Computed values

Formula; Symmetry; System; Method; Remark; Result; experimental value
InMoO4F; C2/m; -; WC; -; calculated minimum direct band gap 3.967 eV; -
cubic Ag-Al compound AgAl7; Fm-3m, No. 225; -; r2SCAN; -; "electron-phonon coupling strength λ 0.403; electronic mean free path ℓ at 300 K 14.07 nm"; -
Pb4CdS4Se; R3m; -; SevenNet-l3i5 (machine-learned potential); -; average volume per atom 26 Å^3/atom; -
orthorhombic rubidium lead antimonide (Rb2PbSb2); Ibam, No. 72; -; r2SCAN; -; m_e* 1.31 m_e; -
rhombohedral MoNbCN; R3m, No. 160; -; PET-OMAD-S (machine-learned potential); -; frequency of the lowest Γ-point optical mode (negative values denote imaginary frequencies) 173.9 cm-1; -
hexagonal niobium aluminum carbide (Nb5AlC2); P-6m2, No. 187; -; r2SCAN; -; "mass per unit volume 7.155 g/cm3; nearest-neighbor distance averaged over all atoms 2.376 angstrom; a 3.084 angstrom; cell parameter along the c axis 14.53 angstrom; average Nb-site bond length (first coordination sphere) 2.629 angstrom"; -
rhombohedral scandium vanadium oxide (ScV3O6); R3, No. 146; -; MACE-MPA-0 (machine-learned potential); -; "arithmetic mean of the Voigt and Reuss shear moduli 68.50 GPa; aggregate Young's modulus Y (VRH) 183.5 GPa; highest Gamma-point phonon wavenumber of the calculated cell 681.3 cm-1; enthalpy of mixing ΔH_mix from the R-3c end members V2O3 and Sc2O3 9.306 meV atom⁻¹; Poisson's ratio (Voigt–Reuss–Hill average) 0.339; v_L (polycrystal) 7.958 km/s"; -
trigonal zinc oxide; P3m1, No. 156; -2.4% biaxial strain in the (0001) plane; HSE06; without LO-TO splitting; highest optical phonon frequency at Γ 596 cm-1; unstrained ZnO (P63mc): highest zone-centre phonon = 551.7 cm⁻¹ (single crystal, 10 K, inelastic neutron scattering)
trigonal molybdenum chloride (MoCl6); P-31m, No. 162; at 2 GPa; PET-OMAD-S+D3(BJ) (machine-learned potential); -; average volume per atom 21 Å^3/atom; -
TaNb5S6; P-31m; +3% biaxial strain in the (0001) plane; r2SCAN+SOC; -; average volume per atom 16 Å^3/atom; -
tetragonal Ca-Mg-In-Zn compound CaMgInZn3; I4/mmm, No. 139; -; LDA; -; average volume per atom 19 Å^3/atom; -
cubic rubidium technetium fluoride (RbTcF6); Fm-3m, No. 225; +3% biaxial strain in the (110) plane; r2SCAN; -; "E_strained − E_unstrained 2.314 meV atom⁻¹; mean in-plane stress σ_∥ (positive = tensile) 0.429 GPa"; -
tetragonal gallium aluminum phosphide (Ga2AlP3); I-4m2, No. 119; at 6 GPa; PBEsol; -; average volume per atom 19 Å^3/atom; -
hexagonal Zr-Ag-Zn compound ZrAgZn; P-6m2, No. 187; -; LDA; -; formation energy per atom -0.3 eV per atom; -
tetragonal WTiGeSi3; P4mm, No. 99; -; PET-OMAD-S (machine-learned potential); -; "arithmetic mean of the Voigt and Reuss shear moduli 111.2 GPa; aggregate Young's modulus Y (VRH) 271.8 GPa; elastic constant C11 242.8 GPa; elastic constant C12 140.8 GPa; elastic constant C13 96.29 GPa; elastic constant C33 317.6 GPa"; -
orthorhombic vanadium disilicide; Fddd, No. 70; -1% biaxial strain in the (100) plane; LDA; -; N(E) within ~0.2 eV of E_F 0.496 states/eV per atom; -